DFT results

compound & symmetry & system & method & remark & result & measured \\
\hline
rhombohedral Hg5 S4 Te1 & R3m & - & vdW-DF2 & - & mean atomic volume 31.9 A^3/atom & - \\
Ti2HfZn3 & P4/mmm & - & rev-vdW-DF2 & - & computed VBM–CBM gap 0.00 eV & - \\
monoclinic Al2 As4 In4 N1 Sb1 & Pm & - & PBE0-1/3 & - & mean atomic volume 24.7 A^3/atom & - \\
Ag3ZnAl6 & P-3m1 & - & r²SCAN & doubtful & N(E) within ~0.2 eV of E$_{F}$ 0.279 states/eV per atom & - \\
tetragonal H6 Mg2 Sr1 & P4/mmm & - & PET-OMAD-S (machine-learned potential) & without LO-TO splitting & highest-frequency Γ mode without LO–TO splitting 1750 cm^-1 & - \\
beta-MoGe2 & I4/mmm & +1.6% uniaxial strain along [001] & WC & - & N(E) within ~0.2 eV of E$_{F}$ 0.276 states/eV per atom; mean Fermi velocity ⟨v$_{F}$⟩ 3.875 10⁵ m/s & - \\
monoclinic Ga1 In1 Se3 & P2$_{1}$/m & - & rVV10 & without LO-TO splitting & highest-frequency Γ mode without LO–TO splitting 253 cm^-1 & - \\
monoclinic Ca6 Se3 Te2 & C2/m & - & r²SCAN & - & frequency of the lowest Γ-point optical mode (negative values denote imaginary frequencies) 71.98 cm^-1 & - \\
trigonal C5 Cr1 Si3 Ti1 & P3m1 & - & PBEsol & - & heat of formation 0.03 eV/atom & - \\
cubic Co3 Ni1 Si8 & Pm$\bar{3}$m & +1.5% biaxial strain in the (110) plane & PBEsol+DMFT & - & computed VBM–CBM gap 0.00 eV & - \\
trigonal Co1 Cu2 Sn2 & P3m1 & at 16 GPa & MACE-MPA-0 (machine-learned potential) & without LO-TO splitting & highest-frequency Γ mode without LO–TO splitting 277 cm^-1 & - \\
hexagonal Pt1 Si1 Ta1 & P6$_{3}$mc & - & PET-OMat-S (machine-learned potential) & - & mean atomic volume 15.8 A^3/atom & - \\
tetragonal B2 Ir2 La1 N1 & I4/mmm & - & HSE06 & - & mean atomic volume 12.6 A^3/atom & - \\
L12 Ni$_{3}$Pd & Pm$\bar{3}$m & - & EAM (force field) & - & Voigt–Reuss–Hill shear modulus 62.56 GPa; E$_{Hill}$ 165.7 GPa; elastic stiffness constant C$_{11}$ 203.9 GPa; elastic stiffness constant C$_{12}$ 133.5 GPa; elastic stiffness constant C$_{44}$ 91.90 GPa; Poisson's ratio ν$_{H}$ in the Hill approximation 0.324 & - \\
monoclinic Bi1 S1 Sb1 Se1 Te1 & Cm & +1% biaxial strain in the (100) plane & rVV10 & - & E$_{strained}$ − E$_{unstrained}$ 1.316 meV/atom; average in-plane stress (σ$_{xx}$ + σ$_{yy}$)/2 (tensile > 0) 0.684 GPa & - \\
triclinic Ag1 Mo4 & P$\bar{1}$ & - & r²SCAN & - & mean atomic volume 16.0 A^3/atom & - \\
CuSiSbS & R3m & - & HISS & - & computed minimum direct energy gap 1.996 eV & - \\
monoclinic Mg1 Se7 Y4 & Cm & - & vdW-DF-cx & doubtful: it includes the strain energy of another functional's geometry & heat of formation -1.82 eV/atom & - \\
rhombohedral Al1 N1 & R3m & +1.6% uniaxial strain along [0001] & PET-OMat-S (machine-learned potential) & - & mean atomic volume 10.8 A^3/atom & unstrained Al1 N1 (P63mc): volume = 10.43 Å³/atom (diffraction) \\
triclinic As1 B6 N2 P2 Sb1 & P1 & - & PBEsol & - & effective mass of electrons 0.44 m_0 & - \\
tetragonal Cu1 Ge1 P2 & I$\bar{4}$2d & +1% biaxial strain in the (001) plane & LDA & - & N(E) within ~0.2 eV of E$_{F}$ 0.476 states/eV per atom; E$_{strained}$ − E$_{unstrained}$ 0.989 meV/atom; average in-plane stress (σ$_{xx}$ + σ$_{yy}$)/2 (tensile > 0) 0.998 GPa & - \\
Zr2BC & Amm2 & - & PBEsol & - & shear sound speed (polycrystalline) 4.398 km s⁻¹; Debye temperature (elastic) 626.2 K & - \\
orthorhombic Ag2 W1 & Immm & - & PET-OMat-S (machine-learned potential) & - & frequency of the lowest Γ-point optical mode (negative values denote imaginary frequencies) 86.69 cm^-1 & - \\
In2Al4As3PSb2 & C2 & - & PET-MAD-S 1.6 (machine-learned potential) & - & v$_{L}$ (polycrystal) 4.774 km s⁻¹; shear sound speed (polycrystalline) 2.636 km s⁻¹; Debye temperature (elastic) 294.4 K & - \\